formula	symmetry	theory	result	experiment
cubic BaZrO3	Pm-3m	HSE06	theoretical minimum direct band gap 4.97 eV	smallest direct gap = 4.86 eV (cubic perovskite, UV-visible transmittance)
AuI	P42/ncm	HSE06	theoretical minimum direct band gap 2.61 eV	-
Y2Se2S	No. 71	HSE06	theoretical minimum direct band gap 2.33 eV	-
RbVCl6	F-43m	HSE06	theoretical minimum direct band gap 1.86 eV	-
sodium lutetium titanium oxide (Na3LuTiO5)	No. 12	HSE06	theoretical minimum direct band gap 4.64 eV; ρ_calc 5.20 g/cm³; decomposition energy (negative if stable) 44 meV/atom	-
KNO3	R3m	HSE06	theoretical minimum direct band gap 5.19 eV; ρ_calc 2.08 g/cm³; decomposition energy (negative if stable) -133 meV/atom	KNO3 (Pnma): density = 2.109 g/cm³ (specific gravity)
tin monoxide	No. 14	HSE06	theoretical minimum direct band gap 1.94 eV	SnO (P4/nmm): smallest direct gap = 2.27 eV
half-Heusler lithium magnesium nitride	-	HSE06	theoretical minimum direct band gap 3.69 eV; ρ_calc 2.48 g/cm³; decomposition energy (negative if stable) -71 meV/atom	LiMgN (alloy, Fm-3m): band gap = 3.2 eV (photoacoustic spectroscopy); LiMgN (antifluorite type): density = 2.41 g/cm³
strontium gallium tin hydride (SrGaSnH)	No. 156	r2SCAN	theoretical minimum direct band gap 0.91 eV	-
lithium yttrium chloride (LiYCl2)	No. 194	HSE06	theoretical minimum direct band gap 1.34 eV	-
lithium technetium nitride (Li2TcN3)	No. 36	HSE06	theoretical minimum direct band gap 2.70 eV	-
rutile cobalt(II) fluoride	-	HSE06	theoretical minimum direct band gap 5.05 eV; ρ_calc 4.54 g/cm³	density = 4.46 g/cm³ (298 K)
InSnF3	R3m	HSE06	theoretical minimum direct band gap 2.24 eV	-
iodine trichloride	No. 2	HSE06	theoretical minimum direct band gap 2.57 eV	-
kesterite Cu2ZnGeS4	I-4	HSE06	theoretical minimum direct band gap 1.95 eV	band gap = 2.25 eV (single crystal, spectroscopic ellipsometry at room temperature)
scandium chromate	No. 60	r2SCAN	theoretical minimum direct band gap 2.88 eV	-
barium lanthanum indium telluride (BaLaInTe3)	No. 44	HSE06	theoretical minimum direct band gap 1.51 eV; ρ_calc 5.43 g/cm³	-
K2PtSe2	Immm	HSE06	theoretical minimum direct band gap 2.60 eV	-
RbZnSb2	P21/c	HSE06	theoretical minimum direct band gap 1.22 eV	-
RbCdAs	P4/nmm	HSE06	theoretical minimum direct band gap 0.89 eV	-
sulvanite-type copper tantalum sulfide	-	HSE06	theoretical minimum direct band gap 3.44 eV	-
lithium copper aluminum antimonide (Li2CuAlSb2)	No. 115	HSE06	theoretical minimum direct band gap 1.03 eV; ρ_calc 4.80 g/cm³	-
germanium selenide	No. 59	HSE06	theoretical minimum direct band gap 0.29 eV	GeSe (Pnma): smallest direct gap = 1.15 eV (single crystal, room-temperature absorption)
Li2AlBS4	No. 82	HSE06	theoretical minimum direct band gap 4.07 eV	-
Ba2Ti2SiO8	No. 7	HSE06	theoretical minimum direct band gap 5.55 eV	-
titanium ruthenium telluride (TiRuTe)	No. 216	HSE06	theoretical minimum direct band gap 1.96 eV	-
BiSb3O6	No. 166	HSE06	theoretical minimum direct band gap 3.88 eV	-
CaTe2Br	No. 5	r2SCAN+rVV10	theoretical minimum direct band gap 1.33 eV	-
CaBO2(OH)	No. 4	HSE06	theoretical minimum direct band gap 6.50 eV	-
Li2SrSiTe4	No. 121	HSE06	theoretical minimum direct band gap 1.26 eV	-
potassium lead tungsten oxide (K2PbW2O8)	No. 166	HSE06	theoretical minimum direct band gap 5.22 eV; bandgap calculated with spin–orbit coupling (SOC) 4.53 eV	-
silver indium telluride (AgInTe)	No. 62	r2SCAN	theoretical minimum direct band gap 0.66 eV	-